Compound; Symmetry; Case; Method; Remark; Result; measured
MnScN2; C2/m, no. 12; -; r2SCAN; -; net magnetization 0.00 μB/atom; -
LiCu6O8; Fm-3m, no. 225; -; r2SCAN; -; "crystallographic density Dx 4.80 g/cm³; E_hull (compound itself excluded from the hull) 60 meV atom⁻¹; E_coh 3.98 eV per atom; N(EF) 0.23 per eV per atom"; -
Si3As4Te12; I-43d; -; HSE06; -; calculated minimum vertical gap between the valence and conduction bands 2.26 eV; -
Lu6Y4Te15; C2/m, no. 12; -; r2SCAN+D4; -; enthalpy of formation -1.57 eV per atom; -
La12OCl34; Pm; -; r2SCAN; -; B0 33 GPa; -
YPd2Si; Pnma, no. 62; (2 0 1) slab; PBEsol; -; work function 3.94 eV; -
Rb2AgSbTe4; Fddd, no. 70; -; r2SCAN+rVV10; -; mean atomic volume 37.1 A^3/atom; -
Ba3H2Si2O6; P-3m1, no. 164; (0001) slab; band alignment in G0W0 (on r2SCAN's bands); "a learned potential puts a cut that couldn't be used 0.12 J/m² lower; the crystal distorts in a learned potential"; "ionisation energy of the most stable surface (G₀W₀) 5.53 eV; one-shot GW electron affinity at the most stable facet -1.34 eV"; -
TlPO3; P-421c, no. 114; (0 0 1) slab; r2SCAN; -; ionization potential 6.14 eV; -
Li2Ni2Mo3O12; C2/c, no. 15; -; r2SCAN+U; -; "maximum local magnetic moment 1.70 Bohr magnetons; μ0M 0.00 T; energy of the lowest non-ferromagnetic order relative to the ferromagnetic state -1 meV per magnetic atom"; -
Sc5Hf3O9N3; R-3, no. 148; -; HSE06; -; "calculated minimum vertical gap between the valence and conduction bands 3.71 eV; calculated Eg (with SOC) 3.71 eV; crystallographic density Dx 6.44 g/cm³; E_hull (compound itself excluded from the hull) 16 meV atom⁻¹"; -
Sn2Nb2O7; Pbcn; -; HSE06; -; calculated VBM–CBM gap 2.87 eV; Sn2Nb2O7 (pyrochlore, cubic, Fd-3m): band gap 2.22 eV (powder, UV-vis diffuse reflectance)
MoNi20Zn2B6; Fm-3m, no. 225; (1 1 1) slab; RPBE; on (111), with the saddle 0.15 eV below the gas; dissociative adsorption barrier of gas-phase H2 (RPBE) 0.00 eV; -
ZrNiSn; P-62m, no. 189; -; r2SCAN; -; "elastic shear modulus 73 GPa; Young's modulus E 186 GPa"; ZrNiSn (half-Heusler, F-43m): shear modulus 75.1 GPa (isotropic polycrystal, printed as c44, RUS), Young's modulus 241.1 GPa (polycrystal, nanoindentation)
Nb2N3; Pnma, no. 62; (1 0 0) slab; r2SCAN; -; work function 5.41 eV; -
Ba32Y15AgO48F16; Cm, no. 8; -; r2SCAN; -; "maximum local magnetic moment 0.65 Bohr magnetons; μ0M 0.01 T"; -
LiAlTe2; Pna21, no. 33; (0 1 0) slab, against: water; HSE06, as a correction to r2SCAN+rVV10; -; "IP_HSE06 6.05 eV; electron affinity (EA) from the HSE06 hybrid functional 3.00 eV"; -
Cs6Li5AlAs2Te2Se2; Ibam, no. 72; -; r2SCAN+rVV10; -; "elastic shear modulus 13 GPa; Young's modulus E 32 GPa"; -
K2Cu2TiS4; P42/mcm, no. 132; (0 0 1) slab; r2SCAN; -; ionization potential 2.05 eV; -
ordered W0.5Mo0.5SeS; P-6m2, no. 187; -; DD-RSH-CAM with spin-orbit coupling; -; calculated VBM–CBM gap 1.27 eV; W0.5Mo0.5SeS (alloy, P63/mmc): optical gap 1.74 eV (nanostructure, UV-Vis absorbance)
TbZr2Te4; C2/m, no. 12; (0 0 1) slab; PET-MAD, on structures that it relaxed and DFT didn't; on (001), next to Tb; co-adsorption energy of neighbouring NH3 fragments from a machine-learning interatomic potential at its own optimised geometries -1.19 eV; -
V2TcSi; F-43m, no. 216; (1 1 0) slab; PBEsol; -; work function 4.57 eV; -
ordered CdSe0.25S0.75; Pmn21, no. 31; -; DD-RSH-CAM with spin-orbit coupling; -; offset of the lowest direct gap above the band gap calculated with DD-RSH-CAM 0.00 eV; -
LiNb2O4N; Cmcm, no. 63; -; r2SCAN; -; "crystallographic density Dx 4.49 g/cm³; E_coh 6.25 eV per atom"; -
Nb2Fe9Ni3P7; P-6; (12-31) surface; r2SCAN; on the FeP2 side of (12−31), with the saddle 0.38 eV below the gas; Ea(H2O(g) dissociative adsorption, r2SCAN) 0.00 eV; -
RbTaTeO6; P2/c, no. 13; -; r2SCAN; -; mean atomic volume 15.1 A^3/atom; -
tetragonal perovskite PbTiO3; -; -; r2SCAN; -; mean atomic volume 13.2 A^3/atom; volume 12.68 Å³/atom (298 K, diffraction)
Rb2Na4Ba6Sr3Te12; R3; -; vdW-DF-cx; -; net magnetization 0.00 μB/atom; -
RhPdCdBi; Cmcm; -; a learned potential, on a structure that the potential relaxed and DFT didn't; -; "V_MLIP (MLIP-relaxed geometry, not DFT-relaxed) 18.07 A^3/atom; MLFF formation energy E_form of the MLFF-optimised structure without DFT re-optimisation -0.245 eV per atom; MLP-predicted formation energy with respect to competing phases for a structure relaxed by the MLP only, without DFT 91 meV atom⁻¹"; -
Al2TeS4; I4/m, no. 87; -; a fit to the RPA's screening (on r2SCAN's bands); -; range-separation parameter 1.20 Å⁻¹; -
Mg29Hf6BiN4; P3m1, no. 156; without spin polarization; r2SCAN; -; "crystallographic density Dx 4.11 g/cm³; E_coh 3.11 eV per atom; N(EF) 0.369 per eV per atom"; -
W2Si; Fddd, no. 70; -; r2SCAN; -; calculated VBM–CBM gap 0.00 eV; -